formula	symmetry	system	functional	result	observed
Sr5Ca2Mg4O5N4	R3m	-	HSE06	computed least direct gap 3.43 eV	-
TaW2	Cmcm	dilute Cu solute	r2SCAN	heat of solution of Cu 1.77 eV; heat of solution of Cu at saturation 1.77 eV; change of volume by one atom of Cu -4.0 Å³; excess of the heat at saturation over that from the element 0.00 eV	-
Ni9Zn2Ga4Al3 intermetallic	P31m	-	r2SCAN	computed band gap 0.00 eV	-
scandium niobium oxide (ScNbO4)	Cmcm	-	HSE06	computed least direct gap 5.03 eV	ScNbO4 (monoclinic wolframite-type, P2/c): band gap = 4.8 eV (powder, UV-vis diffuse reflectance)